Calculated properties

K2NbO6Ta [P4/mmm], (001) plane strained biaxially by +1% by HSE06@PBE -> calculated band gap E_g 3.43 eV; vs measured: unstrained KTa0.5Nb0.5O3 (alloy): band gap = 3.6 eV
CoPdRuSi6 [I4mm] by PET-OMat-S (machine-learned potential) -> formation energy -0.34 eV atom⁻¹
Mo2SSe3 [Pmn21], (001) plane strained biaxially by -1.6% by optB88-vdW -> harmonic mean of the directional hole effective masses 0.991 m₀
1T'-TaTe2 [C2/m] by LDA -> mean density of states in a window of roughly ±0.2 eV centred on E_F 0.393 states/eV per atom
MgNi6O8 [P-1] by r²SCAN -> calculated band gap on the k-point mesh, which may exceed the true gap (0 if below 0.1 eV) 0.00 eV
Co2Ni5 [Immm] by PBEsol -> lattice parameter a 2.441 Å, lattice parameter b 3.468 Å, lattice constant c 17.14 Å, ρ_calc 9.415 g/cc, mean nearest-neighbour (NN) spacing 2.433 Å, min. Ni–1NN distance 2.428 Å
MnO6Zn5 [P3m1] by rigid-ion Morse (force field) -> lowest ω_opt(Γ) (< 0 if imaginary) 48.77 1/cm
NbS4Se2W2 [Cm] by PBE (remark: doubtful: it includes the strain energy of another functional's geometry) -> formation energy -0.82 eV atom⁻¹
C [Fd-3m], at 1.5 GPa by GFN1-xTB (tight binding) -> volume per atom 5.6 Å³ per atom; vs measured: C (Fd-3m) at ambient pressure: volume = 5.67 Å³/atom (293 K, diffraction)
In2GaN3 [P3m1] by r²SCAN -> volume per atom 14.2 Å³ per atom
IrNiPt2Si2 [R-3m] by LDA -> mean density of states in a window of roughly ±0.2 eV centred on E_F 0.603 states/eV per atom
BaH6Hf [R-3m], external pressure of 6 GPa by PBE -> volume per atom 8.6 Å³ per atom
HfO4W [P21], uniaxial strain ∥ [100]: +3.6%, transverse dimensions constant by PET-OMAD-S (machine-learned potential) -> strain-induced change in total energy 13.60 meV/atom, tension-positive uniaxial stress 11.08 GPa
Nb2O8TaV [Cmmm] by PBE -> volume per atom 11.6 Å³ per atom
BiFeO8Ta2 [Cm], uniaxially strained by +2% along [010] by PBE+U -> calculated band gap E_g 1.51 eV
Ni3Fe [R-3m], +0.5% biaxial strain in the (11-20) plane by EAM (force field) -> volume per atom 10.8 Å³ per atom; vs measured: unstrained Ni3Fe (Pm-3m): volume = 11.14 Å³/atom (diffraction)
hexagonal GeMnNi, -3% biaxial strain parallel to (0001), zero out-of-plane strain by LDA -> mean density of states in a window of roughly ±0.2 eV centred on E_F 0.602 states/eV per atom, spin polarization near E_F -10.03 %, maximum site-projected spin moment 2.333 μ_B
AlInRb2Se4 [I-42m] by PBEsol -> volume per atom 28.6 Å³ per atom
AuBiCl4 [C2/m] by PET-MAD-S 1.6+D3(BJ) (machine-learned potential) -> formation energy -0.76 eV atom⁻¹
Se [P3121], (0001) plane strained biaxially by -1.6% by PBE+D3 -> strain-induced change in total energy 2.056 meV/atom, half-trace of the in-plane stress tensor (compression negative) -0.486 GPa
GeSi5Sn2 [Pmm2] by PBEsol -> lattice parameter a 4.037 Å, lattice parameter b 8.123 Å, lattice constant c 5.751 Å, ρ_calc 3.966 g/cc, mean nearest-neighbour (NN) spacing 2.425 Å
BiSb2ScSe2Te4, two-dimensional (2D) nanosheet, +3% uniaxial strain along the shortest lattice vector by SCAN -> calculated smallest direct gap 1.186 eV
MoO2 [I41/amd] by LDA (remark: doubtful: the run may have ended in a false, metastable or unconverged electronic or spin state) -> net magnetization 0.07 μB per atom
CdTe2Zn [R3m], (0001) plane strained biaxially by -1% by PBE -> CBM effective mass 0.06 m₀